First-principles data

Crystal	Space group	Method	Volume per atom [Å3/atom]	experiment
As1 Ga4 In1 P4	Imm2	HSE06	21.9	-
Cs1 H1 Pd1	Cmcm	r2SCAN	26.6	-
Al1 As2 Au1 Li2	Ibam	r²SCAN+rVV10	17.9	-
C2 Ge1 Nb1 Ti2	P63/mmc	r2SCAN	12.7	-
Ge1 O4 Zr1	I41/amd	r2SCAN	11.8	Ge1 O4 Zr1 (I41/a): volume = 10.41 Å³/atom (diffraction)
Br6 Cd1 Sn2	C2/m	r²SCAN+rVV10	29.2	-
Dy2Tl5In	I4/mmm	r2SCAN	26.0	-
Cu3 O5 Sr2	Immm	rev-vdW-DF2	14.2	-